Computed values

compound  symmetry  system  method  result  experiment
ordered InP₀.₈Sb₀.₂  No. 82  -  GFN1-xTB (tight binding)  single-crystal elastic constant C44 26.67 GPa; Poisson's ratio (Voigt–Reuss–Hill average) 0.355; empirically predicted hardness H_V 3.074 GPa; aggregate compressional wave velocity V_P 4.295 km/s; speed of sound (shear waves, polycrystal) 2.038 km/s; Debye temperature (elastic) 225.4 K  -
Ir (iridium)  -  -  r2SCAN  single-crystal elastic constant C44 273.0 GPa; Poisson's ratio (Voigt–Reuss–Hill average) 0.242; aggregate compressional wave velocity V_P 5.574 km/s; speed of sound (shear waves, polycrystal) 3.250 km/s; Debye temperature (elastic) 442.2 K  C44 = 270 GPa (0 K), Poisson's ratio = 0.26, longitudinal speed of sound = 5380 m/s (fcc, 293 K), transverse speed of sound = 3050 m/s (fcc), Debye temperature = 420 K (calorimetric, fit of specific heat)
CuTe (copper(II) telluride)  No. 216  -  PBEsol  single-crystal elastic constant C44 11.63 GPa; Poisson's ratio (Voigt–Reuss–Hill average) 0.450; aggregate compressional wave velocity V_P 3.378 km/s; speed of sound (shear waves, polycrystal) 1.020 km/s; Debye temperature (elastic) 119.4 K  -
Ag1 Br1 Cl1 Na1  No. 156  -  PET-OMat-S (machine-learned potential)  single-crystal elastic constant C44 2.82 GPa; Poisson's ratio (Voigt–Reuss–Hill average) 0.424; aggregate compressional wave velocity V_P 2.735 km/s; speed of sound (shear waves, polycrystal) 0.991 km/s; Debye temperature (elastic) 106.4 K  -
PtCo3SiS2  R-3m  -  MACE-MPA-0 (machine-learned potential)  single-crystal elastic constant C44 53.66 GPa  -
Ga3 P2 Sb1  No. 156  -  MACE-MPA-0 (machine-learned potential)  single-crystal elastic constant C44 31.09 GPa; Poisson's ratio (Voigt–Reuss–Hill average) 0.286; empirically predicted hardness H_V 4.860 GPa; aggregate compressional wave velocity V_P 4.833 km/s; speed of sound (shear waves, polycrystal) 2.644 km/s; Debye temperature (elastic) 305.9 K  -
CuInSe2  P-4m2  at 2 GPa  PET-MAD-S 1.6 (machine-learned potential)  single-crystal elastic constant C44 29.46 GPa; Poisson's ratio (Voigt–Reuss–Hill average) 0.365; aggregate compressional wave velocity V_P 4.035 km/s; speed of sound (shear waves, polycrystal) 1.862 km/s; Debye temperature (elastic) 217.1 K  CuInSe2 (I-42d) at ambient pressure: Poisson's ratio = 0.35 (polycrystal, 295 K, from pulse-echo speeds of sound), transverse speed of sound = 1.982 km/s (polycrystal, 295 K, ultrasonic pulse-echo), Debye temperature = 228 K (calorimetric, adiabatic microcalorimetry from 2 K); CuInSe2 (diamond-like, I-42d) at ambient pressure: longitudinal speed of sound = 3.77 km/s (literature experiment)
Ge1 S1 Se1  No. 156  -  PBE+D3  single-crystal elastic constant C44 8.71 GPa  -
B2 TiOs  -  -  PBEsol  single-crystal elastic constant C44 125.9 GPa; Poisson's ratio (Voigt–Reuss–Hill average) 0.276; aggregate compressional wave velocity V_P 5.781 km/s; speed of sound (shear waves, polycrystal) 3.218 km/s; Debye temperature (elastic) 439.1 K  -
Ba1 O3 Sr2  No. 164  -  SevenNet-l3i5 (machine-learned potential)  single-crystal elastic constant C44 47.89 GPa; Poisson's ratio (Voigt–Reuss–Hill average) 0.252; aggregate compressional wave velocity V_P 5.168 km/s; speed of sound (shear waves, polycrystal) 2.977 km/s; Debye temperature (elastic) 368.5 K  -
B1 C1 V1  No. 187  -  PET-OMat-S (machine-learned potential)  single-crystal elastic constant C44 35.80 GPa; Poisson's ratio (Voigt–Reuss–Hill average) 0.347  -
ordered Na₀.₅Li₀.₅Ni₂O₃  No. 164  -  MACE-MPA-0 (machine-learned potential)  single-crystal elastic constant C44 57.38 GPa; Poisson's ratio (Voigt–Reuss–Hill average) 0.304; aggregate compressional wave velocity V_P 6.468 km/s; speed of sound (shear waves, polycrystal) 3.433 km/s; Debye temperature (elastic) 537.0 K  -